{"compound": "MgZn2O3", "space_group": "I-4m2, no. 119", "method": "WC", "calculated Eg^dir [eV]": 1.520, "experimental value": "MgZn2O3 (alloy, P63mc): band gap = 3.99 eV (film, optical transmission)"}
{"compound": "Al2PSb", "space_group": "R3m", "method": "PET-OMAD-S (machine-learned potential)", "compression modulus [GPa]": 64}
{"compound": "calcite-type ScBO3", "space_group": "R-3c, no. 167", "method": "vdW-DF-cx", "average electron effective mass [m₀]": 1.42}
{"compound": "Li3In2", "space_group": "R-3m, no. 166", "method": "DFT (PBE)", "atomic volume [A^3/atom]": 19.2, "experimental value": "volume = 19.18 Å³/atom (diffraction)"}